DFT results

GeNO2 in Pm by B3LYP -> theoretical maximum gap around the Fermi energy 5.138 eV, theoretical HOMO-LUMO gap 5.138 eV
Ag2S2O7 in P-1 by r2SCAN meta-GGA -> theoretical maximum gap around the Fermi energy 2.481 eV, theoretical HOMO-LUMO gap 2.481 eV
KNa2YCl6 in R3, substitutional oxygen impurity at the chlorine site (O_Cl) (site 1 of 2), 1 out of 18 by HSE06 hybrid DFT -> theoretical maximum gap around the Fermi energy 3.352 eV, theoretical HOMO-LUMO gap 3.352 eV, total spin magnetic moment of the cell 1 μ_B, largest atomic spin magnetic moment 0.889 μ_B
V2Se3 in Cm, substitutional titanium impurity at the vanadium site (Ti_V) (site 2 of 3), 1 out of 12 by HSE06 hybrid DFT -> theoretical maximum gap around the Fermi energy 0.763 eV, theoretical HOMO-LUMO gap 0.763 eV, total spin magnetic moment of the cell 23 μ_B, largest atomic spin magnetic moment 2.550 μ_B
CsAcS2 in R-3m, substitutional arsenic impurity at the sulfur site (As_S), 1 out of 14 by DD-r2SCANH (remark: doubtful) -> theoretical maximum gap around the Fermi energy 2.050 eV
MgS in Pmmn by GW (G0W0 from r2SCAN) -> theoretical maximum gap around the Fermi energy 5.109 eV, theoretical HOMO-LUMO gap 5.109 eV
Ga3Al2P3Sb2 in Cm, As substituting for P (site 2 of 2), 1 in 9 by HSE06 hybrid DFT -> theoretical maximum gap around the Fermi energy 1.031 eV, theoretical HOMO-LUMO gap 1.031 eV
K2H2MnOF5 in P21/m, substitutional nitrogen impurity at the oxygen site (N_O), 1 out of 4 by HSEsol (remark: not the ground state) -> theoretical maximum gap around the Fermi energy 2.404 eV, theoretical HOMO-LUMO gap 2.404 eV, total spin magnetic moment of the cell 17 μ_B, largest atomic spin magnetic moment 3.440 μ_B
half-Heusler TiRhSb in F-43m, Zr substituting for Ti, 1 in 8 by vdW-DF-cx -> theoretical maximum gap around the Fermi energy 0.763 eV, theoretical HOMO-LUMO gap 0.763 eV
CaF2 in Pnma, substitutional barium impurity at the calcium site (Ba_Ca), doped with 6.25% barium by PBEsol+D3 -> theoretical maximum gap around the Fermi energy 7.236 eV, theoretical HOMO-LUMO gap 7.236 eV [measured: undoped CaF2 (Fm-3m): band gap 12.0 eV (approximate value)]
TiPtS4 in P-3m1 by HSE06+D3(BJ) -> theoretical maximum gap around the Fermi energy 0.712 eV, theoretical HOMO-LUMO gap 0.712 eV
YCu3Se3 in R-3, substitutional zinc impurity at the copper site (Zn_Cu), 1 out of 12 by r2SCAN meta-GGA -> theoretical maximum gap around the Fermi energy 1.264 eV, theoretical HOMO-LUMO gap 0.000 eV [measured: undoped YCu3Se3 (trigonal, P-3): band gap 0.88 eV (thermal gap from conductivity)]
CaMg5Se6 in C2/m, neutral selenium vacancy (V_Se) (site 1 of 2), cell size N_atoms = 36 by HSE06 hybrid DFT -> theoretical maximum gap around the Fermi energy 1.489 eV, theoretical HOMO-LUMO gap 1.489 eV
LaAlB2O6 in R-3 by DFT-LDA -> theoretical maximum gap around the Fermi energy 5.186 eV, theoretical HOMO-LUMO gap 5.186 eV
Cu3Nb2O8 in P-1, Zn substituting for Nb, 1 in 4 by GW (G0W0 from r2SCAN) (remark: not the ground state) -> theoretical maximum gap around the Fermi energy 1.492 eV, theoretical HOMO-LUMO gap 1.492 eV [measured: Cu3Nb2O8 (P-1): band gap 2.5 eV (film, 145 nm, 295 K, UV-vis absorption edge)]
AgHg2AlS4 in I-42m, substitutional cadmium impurity at the silver site (Cd_Ag), 1 out of 5 by HSE06 hybrid DFT -> theoretical maximum gap around the Fermi energy 1.451 eV, theoretical HOMO-LUMO gap 0.000 eV
YWN3 in R3c, neutral antisite tungsten on the yttrium sublattice (W_Y), cell size N_atoms = 40 by HSE06 hybrid DFT -> theoretical maximum gap around the Fermi energy 1.403 eV, theoretical HOMO-LUMO gap 0.000 eV
HfSnS2Se2 in C2 by AK13 -> theoretical maximum gap around the Fermi energy 0.765 eV, theoretical HOMO-LUMO gap 0.765 eV
AgS2 in Cc, substitutional chlorine impurity at the sulfur site (Cl_S) (site 3 of 4), 1 out of 32 by HSE06 hybrid DFT (remark: doubtful) -> theoretical maximum gap around the Fermi energy 1.260 eV
ordered Cd0.6Hg0.4S0.2Te0.8 in P1, substitutional zinc impurity at the cadmium site (Zn_Cd) (next to 4 Te), 1 out of 9 by r2SCAN meta-GGA -> theoretical maximum gap around the Fermi energy 0.362 eV, theoretical HOMO-LUMO gap 0.362 eV
Zn2Mo3O8 in P63mc, substitutional manganese impurity at the zinc site (Mn_Zn) (6-fold site), 1 out of 4 by HSE06 hybrid DFT (remark: doubtful: this method may have relaxed the cell to another structure than the given one) -> theoretical maximum gap around the Fermi energy 1.640 eV, theoretical HOMO-LUMO gap 1.640 eV [measured: undoped Zn2Mo3O8 (polar hexagonal A2Mo3O8 (kamiokite type), P63mc): band gap 1.75 eV (single crystal, optical transmittance)]
Cs3FeBr5 in I4/mcm, Ga substituting for Fe, 1 in 4 by r2SCAN meta-GGA (remark: doubtful: the run may have ended in a false, metastable or unconverged electronic or spin state) -> theoretical maximum gap around the Fermi energy 1.678 eV, theoretical HOMO-LUMO gap 0.000 eV
InS in Pnnm, substitutional carbon impurity at the sulfur site (C_S), doped with 12.5% carbon by r2SCAN+D3(BJ)-ATM (remark: doubtful: it relaxed to a cell whose proportions differ from the given one's by over 8%) -> theoretical maximum gap around the Fermi energy 1.449 eV, theoretical HOMO-LUMO gap 0.214 eV [measured: undoped InS (orthorhombic, Pnnm): band gap 1.9 eV]
LaTaN2O in P21/m by HISS -> theoretical maximum gap around the Fermi energy 3.858 eV, theoretical HOMO-LUMO gap 3.858 eV [measured: LaTaN2O (C2/m): band gap 1.99 eV (powder, diffuse reflectance)]